According to PET-MAD-S 1.6 (machine-learned potential), tetragonal LaLuCu2O2Se2 in P4mm, tetragonal (-0.8% strain applied along the [100] axis) has a volume of 17 Å³/atom.
At the HSE level, rhombohedral RbCrF6 in R-3, rhombohedral ((0001)-plane biaxial strain: -3.6%) shows a volume of 16 Å³/atom.
At the r²SCAN+SOC level, orthorhombic La3Y3Zn3AlTl2 in Imm2, orthorhombic shows a volume of 26 Å³/atom.
According to SCAN+rVV10, tetragonal RbGaTe2 in I4/mcm, tetragonal has a volume of 34 Å³/atom.
At the r²SCAN level, trigonal NiAl2 in P-3m1, trigonal shows a volume of 13 Å³/atom.
At the r²SCAN level, rhombohedral BeMg3Se4 in R3m, rhombohedral shows a volume of 24 Å³/atom.
At the r²SCAN level, pyrophanite (TiMnO3) in R-3 (remark: not the ground state) shows a volume of 11 Å³/atom. When it is measured, the volume is 10.89 Å³/atom (diffraction).
According to GGA-PBEsol, scheelite LuNbO4 in I41/a has a volume of 12 Å³/atom.
At the rVV10 level, galena (lead sulphide) in Fm-3m, cubic shows a volume of 27 Å³/atom. In the lab, PbS (Fm-3m) shows a volume of 26.15 Å³/atom (diffraction).
At the MS2 level, cubic Cd2Y in Fd-3m, cubic shows a volume of 23 Å³/atom. Measurements on Cd2Y (P-3m1) find a volume of 24.09 Å³/atom (diffraction).
At the DFT-LDA level, hexagonal TaIr3 in P6_3/mmc, hexagonal shows a volume of 15 Å³/atom. In experiments on TaIr3 (Pm-3m), the volume is 14.67 Å³/atom (diffraction).
At the r²SCAN level, tetragonal TiTa2N in P4/nmm, tetragonal shows a volume of 14 Å³/atom.
At the r²SCAN+D3(BJ) level, orthorhombic POF in Pna2_1, orthorhombic (remark: doubtful: two programs disagree under rVV10) shows a volume of 16 Å³/atom.
At the r²SCAN level, monoclinic Be2Zn2TeS3 in Cm, monoclinic shows a volume of 19 Å³/atom.
According to GGA-PBEsol, tetragonal Mo2Si in I4/mcm, tetragonal has a volume of 14 Å³/atom.
According to PET-OMat-S (machine-learned potential), tetragonal Ru2Al3 in I4/mmm, tetragonal (+1% strain applied along the [100] axis) has a volume of 14 Å³/atom.
According to DFT-LDA, GaPO4 in I-4 has a volume of 14 Å³/atom. As measured, GaPO4 (P3121) has a volume of 12.74 Å³/atom (293 K, diffraction).
At the GGA-PBEsol level, rhombohedral In3BP4 in R3m, rhombohedral shows a volume of 22 Å³/atom.
According to GGA-PBEsol, orthorhombic InGa3As2P2 in Amm2, orthorhombic has a volume of 23 Å³/atom.
At the HISS level, MgZrCuZn in F-43m shows a volume of 17 Å³/atom.
According to GAM, monoclinic ordered In0.25Al0.75Bi in Cm, monoclinic has a volume of 37 Å³/atom.
According to GGA-PBEsol, NbCrMo in Imma has a volume of 15 Å³/atom.
According to GGA-PBEsol, hexagonal WCoGe in P6_3mc, hexagonal has a volume of 13 Å³/atom.
At the mBEEF level, cubic TiAg3S4 in P-43m, cubic shows a volume of 28 Å³/atom.
At the SevenNet-0 (machine-learned potential) level, tetragonal Pt3Ni2Au in P4/mmm, tetragonal shows a volume of 15 Å³/atom.
According to r²SCAN+SOC, trigonal BaSrCd2Zn2 in P-3m1, trigonal has a volume of 29 Å³/atom.
According to rVV10, trigonal VPtS3Te in P3m1, trigonal has a volume of 21 Å³/atom.
At the MS0 level, rhombohedral SrRhCl6 in R-3m, rhombohedral shows a volume of 29 Å³/atom.
At the GGA-PBEsol level, hexagonal Y3CuSnS7 in P6_3, hexagonal ((0001)-plane biaxial strain: +1%) shows a volume of 20 Å³/atom.
According to r²SCAN, MgNi2In in P63/mmc has a volume of 15 Å³/atom.
At the rev-vdW-DF2 level, orthorhombic TaRu in Pnma, orthorhombic shows a volume of 16 Å³/atom. Experiment gives TaRu (P4/mmm) a volume of 15.37 Å³/atom (diffraction).
At the PET-OMat-S (machine-learned potential) level, BaGa in R-3m (+1.5% uniaxial strain along [11-20]) shows a volume of 41 Å³/atom.